Calculated properties

With HSE06, we obtain for CuPtO3 (R-3) a calculated energy band gap of 0.00 eV. With mBJ, we obtain for tetragonal Sr₂Se₃ (I4₁md) (at p = 2 GPa) a calculated energy band gap of 0.97 eV. Calculations on orthorhombic ordered In₀.₂₅Ga₀.₇₅N (Pmm2) with DD-r2SCANH yield a calculated energy band gap of 2.39 eV. In experiments on In0.25Ga0.75N (alloy, P63mc), the band gap is 2.55 eV (film, 105 nm, 295 K, optical transmission). With LAK, we obtain for tetragonal Pt₂PdFe (P4/mmm) (uniaxial strain ε = -1.5% along [110]) a calculated energy band gap of 0.00 eV. With WC, we obtain for monoclinic ordered Zn₀.₅Hg₀.₅Se (Cm) (uniaxial strain ε = +2% along [001]) a calculated energy band gap of 0.00 eV. With PBEsol, we obtain for rhombohedral SnCuAsSb (R3m) a calculated energy band gap of 0.00 eV. Calculations on tetragonal In₂AgCuSe₄ (I4̄) with r2SCAN0 yield a calculated energy band gap of 1.75 eV. In experiments on In2AgCuSe4 (alloy, I-42d), the band gap is 1.09 eV (film, 300 K, optical transmission). With HSE06, we obtain for cubic CuCo₂Nb (Fm3̄m) (biaxial ε∥ = -0.75%, (001) plane) a calculated energy band gap of 0.00 eV. Calculations on ilmenite SnCdO₃ (R3̄) with HSE06 yield a calculated energy band gap of 2.80 eV. Experiment gives it a band gap of 3.07 eV (ilmenite). Calculations on trigonal GaInSc₂N₄ (P3m1) (uniaxial strain ε = +0.8% along [0001]) with HSE06 yield a calculated energy band gap of 2.44 eV. With optB86b-vdW, we obtain for monoclinic Pt₂La₂SbAs (C2/m) a calculated energy band gap of 0.00 eV. With HSE06, we obtain for triclinic HgNa₂Br₂I₂ (P1) a calculated energy band gap of 3.45 eV. With PBEsol, we obtain for monoclinic GaAlLi₂I₈ (C2) (uniaxial strain ε = +1.5% along [001]) a calculated energy band gap of 2.67 eV. Calculations on chalcopyrite SnZnAs₂ ((001) plane strained biaxially by +1%, remaining dimensions unchanged) with r2SCAN yield a calculated energy band gap of 0.20 eV. When unstrained SnZnAs2 (I-42d) is measured, the band gap is 0.73 eV. With HISS, we obtain for fluorite CaF₂ (uniaxial strain ε = -1% along [110]) a calculated energy band gap of 10.62 eV. Experiment gives unstrained CaF2 (Fm-3m) a band gap of 11.8 eV. With PBEsol+DMFT, we obtain for orthorhombic NiCaO₂ (Cmcm) a calculated energy band gap of 1.57 eV.